First-principles data

With hybrid DFT (HSE06), we obtain for the HfTiCu(110) surface (P4/mmm, #123) (8.6 Å thick layer) a work function φ of 4.08 eV.
With DFT (r2SCAN), we obtain for Ti₂HgBr₄ (C2/m, #12) an average volume per atom of 29.5 Å3/atom.
With PBEsol+DMFT, we obtain for a neutral manganese vacancy defect (site 1 of 4) in Mn₁₃Si₃ (Pm3̄m, #221) (periodic cell with 32 atoms) a largest screened d-shell local moment in the paramagnetic phase of 2.320 μ_B and a largest unscreened (instantaneous) d-shell local moment of 2.771 μ_B.
Calculations on Ni substituting for Ag in alpha′-Ag3In (Pm-3m) (8.33% Ni) with DFT (r2SCAN) yield an average bond length at the dopant site (12 nearest neighbors) of 2.889 angstrom and an atomic volume change ΔΩ/Ω0 of -2.629 %.
With PBEsol+D3(BJ), we obtain for β-rubidium silanide a calculated bandgap energy of 1.96 eV.
Calculations on Sr₂TeSe₅ (Cmm2, #35) with AM05 yield an average volume per atom of 26.3 Å3/atom.
Calculations on the InGaP₂(010) surface (Pmc2₁, #26) (13.9 Å thick layer) with PET-MAD-S 1.6 (machine-learned potential) yield a surface energy σ of 0.71 J/m².
Calculations on K₄AuBr₂Cl (P2/m, #10) with DFT (r2SCAN) yield an average volume per atom of 35.1 Å3/atom.
With hybrid DFT (HSE06), we obtain for Y₂Pt₂In (P4/mbm, #127) (remark: doubtful) a DOS within ~0.2 eV of EF of 0.406 states/eV per atom.
With rev-vdW-DF2, we obtain for a neutral nitrogen self-interstitial in cubic scandium nitride (periodic cell with 32 atoms) (remark: doubtful: a missing or small moment may come from starting with too little spin, or none) a DOS within ~0.4 eV of EF of 0.161 states/eV per atom.
With optB86b-vdW, we obtain for SnCl2 (C2/m) a calculated smallest valence-to-conduction band gap at the same k-point of 2.389 eV. In experiments on SnCl2 (Pnma), the band gap is 3.9 eV (300 K, diffuse reflectance).
With DFT (PBEsol), we obtain for copper replacing cobalt (site 2 of 2) in Rh₃Co₄ (I4/mmm, #139) (1/20 substitution) a DOS within ~0.4 eV of EF of 1.370 states/eV per atom, a spin polarization near the Fermi level of -17.42 %, a total spin moment ms of the cell of 35.76 μ_B and a maximum atom-resolved spin moment of 1.747 μ_B.
Calculations on the BeHgS₂(112̄0) surface (R3m, #160) (5.6 Å thick layer) with DFT (PBEsol) yield a calculated smallest valence-to-conduction band gap at the same k-point of 1.883 eV.
With DFT (PBEsol), we obtain for a neutral scandium vacancy defect (next to 2 As, 1 Se and 3 Te) in Sc₆As₂Te₃Se (C2/m, #12) (relative to the pure elements, supercell of 36 atoms) a formation enthalpy of 1.84 eV.
Calculations on a neutral Ag-on-Al antisite (site 1 of 2) in TiAgAl2 (I-4m2) (36-atom cell) with hybrid DFT (HSE06) yield a DOS within ~0.4 eV of EF of 0.600 states/eV per atom.
Calculations on Zn substituting for Au in RbKAuAs (Ama2) (1 in 8) with Hartree-Fock (remark: doubtful: the k-mesh, or the interpolation on it, may be too coarse) yield a total spin moment ms of the cell of 1 μ_B and a maximum atom-resolved spin moment of 0.074 μ_B.
Calculations on a neutral Lu vacancy in YLuO3 (R3c) (30-atom cell, from the pure elements) with DFT (PBEsol) yield a formation enthalpy of 13.37 eV.
Calculations on CaZn2Sb2 (P-3m1) with PET-MAD-S 1.6 (machine-learned potential) yield an average volume per atom of 25.5 Å3/atom. Experimentally, it has a volume of 25.50 Å³/atom (diffraction).
With r²SCAN+D3(BJ), we obtain for HfZrVTe₂Se₄ (P1, #1) a theoretical density of 6.408 g/cm3, an average nearest-neighbor distance ⟨dNN⟩ of 2.628 angstrom, a length of lattice vector a of 6.455 angstrom, a lattice parameter b of 6.460 angstrom, a c lattice constant of 7.311 angstrom and an average nearest-neighbor distance around Te (CN = 3) of 2.844 angstrom.
With PET-MAD-S 1.6 (machine-learned potential), we obtain for Ti₅As₂S (Pbam, #55) (remark: without LO-TO splitting) an ω_max(Γ) of 447 cm-1.
With GAM, we obtain for Cd₁₂Zn₄S₄AsSe₁₁ (P3m1, #156) (remark: doubtful: the moment doesn't fit the electron count, so bands are partly filled on this k-mesh) a maximum atom-resolved spin moment of 0.188 μ_B.
With hybrid DFT (HSE06), we obtain for Y₃GaO (Cmcm, #63) an E_form of -1.53 eV per atom.
Calculations on Al substituting for In in HfFeRhIn (F-43m) (1 in 8) with DFT (r2SCAN) (remark: doubtful: the average over energy may be far from the value at the Fermi level itself, and can even change the other way) yield a DOS within ~0.4 eV of EF of 0.321 states/eV per atom.
Calculations on La₂FeSnO₆ (R3̄, #148) with DFT (PBEsol) (remark: not the ground state) yield an average volume per atom of 12.8 Å3/atom.
Calculations on Ru substituting for Ir in TaIrGe (F-43m) (1 in 8) with hybrid DFT (HSE06) yield a calculated widest gap in the density of states around EF of 1.386 eV and a calculated HOMO-LUMO energy gap ΔEHL of 0.000 eV. In the lab, undoped TaIrGe (cubic half-Heusler (LiAlSi-type), F-43m) shows a band gap of 1.64 eV (ceramic, 300 K, UV-vis diffuse reflectance).
With hybrid DFT (HSE06), we obtain for Sr₃Mg₂Al₄ (C2/m, #12) (remark: doubtful: it includes the strain energy of another functional's geometry) an E_form of -0.15 eV per atom.
With DFT (r2SCAN), we obtain for a sheet of Hf₄S₄Te₃Se a harmonic average of the effective mass of holes over crystal directions of 0.170 mₑ and a ΔE_mix vs. isostructural 2D HfSTe and 2D HfSSe of 1.834 meV atom⁻¹.
With DFT (r2SCAN), we obtain for TiV₃In₂ (Amm2, #38) an average nearest-neighbor distance around Ti (CN = 4) of 2.582 angstrom.
Calculations on antimony replacing sulfur (site 2 of 4) in In₇GaSe₄S₄ (P3m1, #156) (1/12 substitution) with r²SCAN+D3(BJ) yield a length of lattice vector a of 3.945 angstrom, a c lattice constant of 32.91 angstrom, an average bond length at the dopant site (3 nearest neighbors) of 2.738 angstrom and an atomic volume change ΔΩ/Ω0 of 1.277 %.
Calculations on Ti4Ru5Al (P4/mmm) with DFT (r2SCAN) yield an average volume per atom of 14.2 Å3/atom.
Calculations on In₂CuAu₃Sn₃ (P3m1, #156) with DFT (PBEsol) yield a calculated bandgap energy of 0.00 eV.
Calculations on Zn₆InGa₈ (R3̄, #148) with DFT (PBEsol) (remark: without LO-TO splitting) yield an ω_max(Γ) of 201 cm-1.